First-principles data

orthorhombic ordered Hf₀.₅Ti₀.₅GeSi in F222, orthorhombic | DFT-PBEsol | volume: 16 Å³/atom
rhombohedral TlBiTe₂ in R3̄m, rhombohedral | DFT (LDA) | volume: 32 Å³/atom
trigonal CsAu₃Se₂ in P3̄m1, trigonal | DFT-PBEsol | volume: 30 Å³/atom; vs lab value: volume = 29.64 Å³/atom (diffraction)
cubic In₃W in Fm3̄m, cubic | PET-MAD-S 1.6 (machine-learned potential) | volume: 21 Å³/atom
trigonal Mg₃Sb₂ in P3̄m1, trigonal | vdW-DF2 | volume: 29 Å³/atom; vs lab value: volume = 26.18 Å³/atom (diffraction)
2H-CuYO2 in P63/mmc | DFT-r2SCAN | volume: 15 Å³/atom
hcp Mg | vdW-DF2 | volume: 23 Å³/atom; vs lab value: volume = 23.79 Å³/atom (diffraction)
cubic Li₂CuGe in F4̄3m, cubic | DFT-PBEsol | volume: 13 Å³/atom